Task: estimate the r2SCAN meta-GGA result for K2O6SnTe (R3).
Answer: formation energy -1.67 eV/atom

Q: What does DFT (PBEsol) give for Cs2PtI6 (cesium hexaiodoplatinate(IV)) (Fm-3m)?
A: The calculated smallest direct gap is 0.399 eV.
As measured, it has an optical gap of 1.3 eV (powder, UV-vis-NIR with integrating sphere).

Task: estimate the DFT (PBEsol) result for BaCa5HfO8 (Immm).
Answer: static dielectric constant 19.6

Task: estimate the GW (G0W0@HSE06) result for ordered Sn0.125Si0.875 (Cm) (-1.6% biaxial strain in the (001) plane).
Answer: calculated smallest direct gap 1.173 eV

Q: What does HSE06 hybrid DFT give for O2Rb2Zn (Ibam)?
A: The calculated band gap is 3.46 eV.

Task: estimate the PET-OMat-S (machine-learned potential) result for AgAl (Pnma) (remark: without LO-TO splitting).
Answer: highest zone-center phonon 324 cm-1

Q: What does HSE06 hybrid DFT give for AcAg2BS4 (I222) (-2.4% uniaxial strain along [100])?
A: The calculated band gap is 1.55 eV.

Q: What does r2SCAN+D3(BJ)-ATM+SOC give for RbAg2RhF6 (R-3)?
A: The formation energy is -1.81 eV/atom.

Q: What does PET-OMat-S (machine-learned potential) give for Al3CuLa (I4mm)?
A: The formation energy is -0.49 eV/atom.

Q: What does SCAN give for Ag2Ba2S2Se (C2/m) (+3% biaxial strain in the (001) plane, other dimensions held)?
A: The calculated smallest direct gap is 1.430 eV.

Q: What does HSE06+D3(BJ) give for F2NbS2 (P-1) (at 4 GPa) (remark: without LO-TO splitting)?
A: The highest zone-center phonon is 623 cm-1.

Q: What does r2SCAN meta-GGA give for ordered In0.25Ga0.75P (P-43m) (on the lattice of InGa3As4) (remark: without LO-TO splitting)?
A: The highest zone-center phonon is 325 cm-1.

Task: estimate the r2SCANh result for GeSi4C4Sn (I-4).
Answer: calculated band gap 1.82 eV

Task: estimate the HSE06 hybrid DFT result for PbSe6TeZr (Cm).
Answer: calculated band gap 0.00 eV

Task: estimate the HSE06 hybrid DFT result for Rb2MgSiS4 (I-42m).
Answer: formation energy -1.26 eV/atom

Q: What does SevenNet-l3i5 (machine-learned potential) give for O6SeSnZn (P312)?
A: The lowest optical phonon at the zone centre (negative if imaginary) is 83.54 cm⁻¹.

Q: What does r2SCAN-L give for CsCl-type RuZr?
A: The volume is 17.5 Å³/atom.
In experiments on it, the volume is 17.16 Å³/atom (diffraction).

Q: What does rVV10 give for In4Se7Sn (P-3m1)?
A: The volume is 26.8 Å³/atom.

Task: estimate the rev-vdW-DF2 result for HfNbSe6Ti (R3).
Answer: volume 22.9 Å³/atom

Q: What does HSE06 hybrid DFT give for Fe5Pt (Cmmm)?
A: The lowest optical phonon at the zone centre (negative if imaginary) is -222.5 cm⁻¹.

Q: What does revTPSS give for ordered Li0.5Na0.5Al0.5Ga0.5S2 (I-4)?
A: The electron effective mass is 0.36 m_e.

Task: estimate the DFT (PBEsol) result for O2SSbZr4 (P-6m2).
Answer: lowest optical phonon at the zone centre (negative if imaginary) 88.62 cm⁻¹, resistivity from phonons at 300 K (in the basal plane) 99.90 μΩ cm, electron-phonon coupling constant λ 0.915 and electrons' mean free path at 300 K 2.406 nm

Task: estimate the r2SCAN meta-GGA result for MgO6Sc2Sn (R3).
Answer: calculated smallest direct gap 4.560 eV

Q: What does rMS-RPBEl give for Ag4Ru (R-3m)?
A: The volume is 16.4 Å³/atom.